DFT results

VRuCoNiSi8 in Cm | AM05 (remark: doubtful: it includes the strain energy of another functional's geometry) | energy of formation: -0.4 eV per atom
C2 Nb1 Ti1 in R-3m, (11-20) surface plane, 6.2 Å film | r2SCAN (remark: doubtful: it includes the strain energy of another functional's geometry) | surface energy: 3.6 J/m²
ordered PtS0.5SeTe0.5 in Pm, Bi replacing Se (Bi_Se) (site 1 of 2), 12.5% Bi | r2SCAN+rVV10 | density of states within about 0.4 eV of the Fermi level: 0.237 states/eV per atom
ordered InAs0.25P0.75 in P-43m, neutral P vacancy (V_P), 32-atom cell | SCAN (remark: doubtful: the moment doesn't fit the electron count, so bands are partly filled on this k-mesh) | calculated gap between filled and empty levels: 0.000 eV
ordered Ge0.5Si0.5O2 in I-4, neutral H interstitial defect (H_i), under -2% of biaxial strain in the (001) plane, 30-atom cell | PBEsol | largest shift of a host atom: 0.581 Å
WVS2Se2 in P3m1 | PBE+D3(BJ) | lattice constant a: 3.214 Å | lattice constant c: 12.19 Å
Bi1 Co1 Mn1 Sb3 in Pm | PBEsol | density of states within about 0.4 eV of the Fermi level: 0.552 states/eV per atom | spin polarisation near the Fermi level: -24.29 % | largest spin moment on one atom: 3.025 μB
ordered Ga0.5Al0.5Se0.75S0.25 in P3m1 | PBE+D3(BJ) | lattice constant a: 3.705 Å | lattice constant c: 31.93 Å
B2 NiAl in Pm-3m, (110) surface, 16.2 Å film | PBEsol | work function: 4.8 eV [measured: work function 4.81 eV (CsCl structure (B2), (110) face, photoemission low-energy cutoff)]
OsSb2, (100) film, about 9 Å thick, with As for the outermost Sb | r2SCAN | work function: 4.9 eV
cubic zirconium mononitride, (110) surface plane, 9.6 Å film | LDA | density of states within about 0.2 eV of the Fermi level: 0.349 states/eV per atom
N2 Sr2 Zn1 in I4/mmm | PW91 (remark: doubtful) | hole mass (harmonic mean over directions): 0.794 m_e